Computed values

We ran r2SCAN on Au7Sb (space group Fm-3m) and found that its atomic volume is 18 Å³ per atom.

When triclinic LiAg7Ge4Se4S8 (space group P1, no. 1) is calculated with r²SCANh, the atomic volume is 23 Å³ per atom.

When tetragonal CsBa2Cr2F11 (space group I4/mmm, no. 139) is calculated with r²SCAN+U, the atomic volume is 17 Å³ per atom. Experimentally, CsBa2Cr2F11 (I4/mmm) has a volume of 17.24 Å³/atom (293 K, diffraction).

When TaS3 (space group C2/m) is calculated with r²SCAN+D4, the atomic volume is 20 Å³ per atom. In experiments on TaS3 (C2/m), the volume is 19.46 Å³/atom (293 K, diffraction).

When cubic TlTcO3 (space group Pm-3m, no. 221) is calculated with r2SCAN, the atomic volume is 12 Å³ per atom.

We ran r2SCAN on tetragonal CaIr2Ga2 (space group P4/nmm, no. 129) and found that its atomic volume is 18 Å³ per atom.

We ran r2SCAN on cubic Y3ZrO (space group Pm-3m, no. 221) and found that its atomic volume is 23 Å³ per atom.

When triclinic Ir7VN16 (space group P1, no. 1) is calculated with r²SCANh, the atomic volume is 9 Å³ per atom.

We ran r2SCAN on orthorhombic ScNbB3 (space group Cmcm, no. 63) and found that its atomic volume is 11 Å³ per atom.

We ran r²SCAN+rVV10 on orthorhombic KSr2TaO5 (space group Immm, no. 71) and found that its atomic volume is 16 Å³ per atom.

When orthorhombic ordered CuTe0.75Se0.25 (space group Pmm2, no. 25) is calculated with r2SCAN, the atomic volume is 23 Å³ per atom.

We ran r2SCAN on spinel zinc thiochromite and found that its atomic volume is 18 Å³ per atom. Experimentally, ZnCr2S4 (Fd-3m) has a volume of 17.72 Å³/atom (diffraction).

We ran r²SCANh on monoclinic Ag16Cd7SnSi8S32 (space group Cm, no. 8) and found that its atomic volume is 22 Å³ per atom.

We ran r2SCAN on In2S3 (space group R-3c) and found that its atomic volume is 22 Å³ per atom. In experiments on it, the volume is 21.83 Å³/atom (diffraction).

We ran r2SCAN on monoclinic Hg2Ge2AsP3 (space group C2, no. 5) and found that its atomic volume is 23 Å³ per atom.

When Rh3Te4 (space group C2/m) is calculated with r2SCAN, the atomic volume is 22 Å³ per atom.

When orthorhombic Li2TaO3 (space group Immm, no. 71) is calculated with r²SCAN+rVV10, the atomic volume is 9 Å³ per atom.

We ran r2SCAN on monoclinic LuSc3Mn4Si4 (space group Pm, no. 6) and found that its atomic volume is 17 Å³ per atom.

We ran HSE06 on Magnéli phase V6O11 and found that its atomic volume is 10 Å³ per atom. In the lab, V6O11 (P-1) shows a volume of 10.00 Å³/atom (diffraction).

We ran r2SCAN on monoclinic Ti(SeO3)2 (space group P21/c, no. 14) and found that its atomic volume is 14 Å³ per atom. Experimentally, it has a volume of 13.75 Å³/atom (diffraction).

We ran LDA on hexagonal Hf2Ga3C4 (space group P63/mmc, no. 194) and found that its atomic volume is 12 Å³ per atom.

We ran r²SCAN+rVV10 on tetragonal SrAgSn3 (space group I4mm, no. 107) and found that its atomic volume is 28 Å³ per atom.

When γ-cobalt metavanadate (space group P-1, no. 2) is calculated with r²SCAN+U, the atomic volume is 11 Å³ per atom. In experiments on it, the volume is 11.04 Å³/atom (diffraction).

When triclinic ordered Ga1.5Al0.5O3 (space group P-1, no. 2) is calculated with HSE06, the atomic volume is 10 Å³ per atom.